In the lab, Na2Te (Fm-3m) shows a volume of 32.60 Å³/atom (diffraction). With MACE-MPA-0 (a learned potential that was trained on PBE), at its own relaxed structure and not DFT's, we obtain for antifluorite sodium telluride a cell volume per atom of 32.4 Å³ per atom.
Calculations on zinc phosphorus trisulfide (Zn2P2S6) (C2/m) with r2SCAN-L yield a cell volume per atom of 20.6 Å³ per atom.
In the lab, Nb2SnC (P63/mmc) shows a Young's modulus of 216 GPa (211 MAX phase). With BLYP, we obtain for Nb2SnC MAX phase (P63/mmc) a shear modulus (isotropic average) of 64.8 GPa, an E (polycrystalline average) of 168 GPa, a polycrystalline Poisson's ratio ν of 0.295, an elastic stiffness c11 of 209 GPa, an elastic stiffness c12 of 80.0 GPa and an elastic stiffness c13 of 110 GPa.
Measurements on NaI (Fm-3m) find a band gap of 5.9 eV. With r2SCAN, corrected for spin-orbit coupling, we obtain for sodium iodide (NaI) (Fm-3m) a calculated band gap E_g of 4.12 eV.
With r2SCAN, we obtain for B11 TiAg (P4/nmm) a crystal cohesive energy of 3.83 eV/atom.
As measured, Al2O3 (R-3c) has a C33 of 497 GPa (sapphire, 293 K), a C44 of 147.4 GPa (sapphire, single crystal, 298 K, resonance) and a C66 of 167 GPa (trigonal, single crystal). With vdW-DF3-opt2, we obtain for alpha-aluminum oxide an elastic stiffness c33 of 467 GPa, an elastic stiffness c44 of 142 GPa and an elastic stiffness c66 of 158 GPa.
When BaWO4 (I41/a) is measured, the highest zone-centre phonon is 925 cm⁻¹ (spontaneous Raman). With HSEsol, we obtain for scheelite-type BaWO4 (I41/a) (remark: without LO-TO splitting) a highest Γ-point phonon frequency of 969 cm^-1.
In experiments on Tl3TaS4 (I-43m), the volume is 28.20 Å³/atom (diffraction). Calculations on Tl3TaS4 (I-43m) with optB88-vdW yield a cell volume per atom of 28.9 Å³ per atom.
Calculations on L12 ZrRh3 (Pm-3m) with vdW-DF-cx yield a shear modulus (isotropic average) of 125 GPa, an E (polycrystalline average) of 318 GPa, a polycrystalline Poisson's ratio ν of 0.276, an elastic stiffness c11 of 352 GPa, an elastic stiffness c12 of 178 GPa and an elastic stiffness c13 of 178 GPa.
Calculations on LaCOB (Ca4LaO(BO3)3) (Cm) with r2SCAN yield a ΔE_f of -3.21 eV/atom.
In the lab, BaSn2S5 (orthorhombic) shows a band gap of 2.35 eV (single crystal, approximate value). With r2SCAN0, we obtain for BaSn2S5 (Pccn) (structure relaxed with r2SCAN+rVV10) a calculated band gap E_g of 3.42 eV.
As measured, ScPO4 (I41/amd) has a volume of 10.43 Å³/atom (diffraction). Calculations on zircon-type scandium orthophosphate (I4_1/amd) with HSE06+D3 yield a cell volume per atom of 10.3 Å³ per atom.
In experiments on CsOs2O6 (Fd-3m), the Debye temperature is 232 K (β-pyrochlore). With r2SCAN+rVV10, we obtain for CsOs2O6 (Fd-3m) a longitudinal sound speed c_l of 5.83 km/s, a shear-wave speed of 3.37 km/s and a Debye temperature T_D of 458 K.
Experiment gives FeNi3 (Pm-3m) a C11 of 246 GPa (298 K) and a C12 of 148 GPa (298 K). Calculations on L12 FeNi3 with vdW-DF-cx yield a shear modulus (isotropic average) of 107 GPa, an E (polycrystalline average) of 276 GPa, a polycrystalline Poisson's ratio ν of 0.291, an elastic stiffness c11 of 310 GPa, an elastic stiffness c12 of 175 GPa and an elastic stiffness c13 of 175 GPa.
As measured, Tl6SeI4 (P4/mnc) has a = 9.18, c = 9.68 Å. Calculations on thallium selenoiodide (Tl6SeI4) (P4/mnc) with vdW-DF3-opt2 yield a unit cell dimension a of 9.147 Å and a c-axis lattice parameter of 9.697 Å.
Experiment gives GdRh2Si2 (I4/mmm) a = 4.042, c = 9.986 Å (ThCr2Si2-type tetragonal, powder X-ray diffraction). Calculations on GdRh2Si2 (I4/mmm) with PBE0 yield a unit cell dimension a of 4.038 Å and a c-axis lattice parameter of 9.983 Å.
Calculations on spinel zinc cobaltite with r2SCAN0 (remark: the highest polar mode's) yield a TO phonon wavenumber at the Brillouin zone centre of 712 cm^-1.
As measured, Re2O7 (P212121) has a = 5.448, b = 12.508, c = 15.196 Å (diffraction, on the paper's own axes). With PBE0, we obtain for rhenium heptoxide (Re2O7) (P2_12_12_1) (remark: it relaxed far from the starting structure) a unit cell dimension a of 5.535 Å, a cell parameter along the b axis of 12.926 Å and a c-axis lattice parameter of 16.399 Å.
Measurements on SmPO4 (P21/c) find b = 6.89 Å (powder X-ray diffraction, on the paper's own axes). With r2SCAN0, we obtain for monazite-type samarium orthophosphate a unit cell dimension a of 6.326 Å, a cell parameter along the b axis of 6.868 Å, a c-axis lattice parameter of 8.013 Å and a crystallographic angle β of 126.13 degrees.
Calculations on titanium(IV) chloride (TiCl4) (P2_1/c) with optB86b-vdW yield a ΔE_f of -1.78 eV/atom.
In experiments on SiC (F-43m), the static permittivity is 9.72. With r2SCANh, we obtain for 3C-silicon carbide (F-43m) a static ε_r of 9.5.
As measured, Pd3Si (Pnma) has a = 5.735, b = 7.555, c = 5.26 Å (diffraction, on the paper's own axes). Calculations on cementite-type Pd3Si with PBEsol yield a unit cell dimension a of 5.730 Å, a cell parameter along the b axis of 7.537 Å and a c-axis lattice parameter of 5.262 Å.
As measured, CuH (P63mc) has a = 2.893, c = 4.614 Å (wurtzite). Calculations on CuH (P63mc) with MS2 yield a unit cell dimension a of 2.816 Å and a c-axis lattice parameter of 4.528 Å.
With PBEsol, we obtain for LiCa3OsO6 (R-3c) (remark: in its own antiferromagnetic order) a net spin moment of 0.00 μ_B/atom.
With r2SCAN, we obtain for Cs2AgVS4 (Fddd) a ΔE_f of -1.17 eV/atom.
Calculations on half-Heusler HoNiSb with vdW-DF3-opt2 yield a ΔE_f of -0.94 eV/atom.
In experiments on Li3Al2 (R-3m), a = 4.508, c = 14.259 Å. Calculations on Li3Al2 (R-3m) with LAK yield a unit cell dimension a of 4.441 Å and a c-axis lattice parameter of 14.017 Å.
With rev-vdW-DF2, we obtain for LuCo3 (R-3m) a net spin moment of 0.90 μ_B/atom.
Measurements on FeCr2O4 (Fd-3m) find a shear modulus of 104.9 GPa (chromite, spinel, single crystal, 298 K), a C11 of 322.5 GPa (chromite, single crystal, 298 K) and a C12 of 143.7 GPa (chromite, single crystal, 298 K). With MS2, we obtain for chromite (FeCr2O4) a shear modulus (isotropic average) of 61.0 GPa, an E (polycrystalline average) of 165 GPa, a polycrystalline Poisson's ratio ν of 0.356, an elastic stiffness c11 of 250 GPa, an elastic stiffness c12 of 163 GPa and an elastic stiffness c13 of 163 GPa.
Calculations on xenotime erbium orthophosphate with r2SCAN yield a highest zone-center phonon frequency with LO-TO splitting of 1191 cm^-1.
In experiments on Fe3Si (Fm-3m), the ordered moment is 2.15 μB (Cu2MnAl type, for Fe, Fe II site). With HSE06+D3, we obtain for triiron silicide (Fe3Si) (Fm-3m) a site-resolved spin magnetic moment of Fe of 2.95 μ_B.
In experiments on CuInSe2 (I-42d), the shear modulus is 21.81 GPa (polycrystal, 295 K, from pulse-echo speeds of sound), the Young's modulus is 68.8 GPa (chalcopyrite, ultrasound) and the Poisson's ratio is 0.35 (polycrystal, 295 K, from pulse-echo speeds of sound). Calculations on α-copper indium diselenide with optB88-vdW yield a shear modulus (isotropic average) of 20.1 GPa, an E (polycrystalline average) of 53.7 GPa, a polycrystalline Poisson's ratio ν of 0.338, an elastic stiffness c11 of 70.5 GPa, an elastic stiffness c12 of 47.3 GPa and an elastic stiffness c13 of 47.3 GPa.